[DFT (PBEsol)] anti-K2NiF4-type Ca4Sb2O: volume per atom = 24.8 A^3/atom [observed: volume = 25.53 Å³/atom (diffraction)]
[DFT-LDA] B3 BeSe, +1.5% biaxial strain in the (001) plane: volume per atom = 16.8 A^3/atom
[r2SCAN meta-GGA] Mn3PdC (Pm-3m, No. 221) (remark: not the ground state): volumetric mass density = 7.183 g/cm^3, mean nearest-neighbor separation = 2.182 angstrom, length of lattice vector a = 4.031 angstrom, average of the 2 shortest interatomic distances from the Mn site = 2.015 angstrom
[DFT (PBEsol)] BeZn3Te4 (P-43m), +1.5% biaxial strain in the (001) plane: volume per atom = 26.8 A^3/atom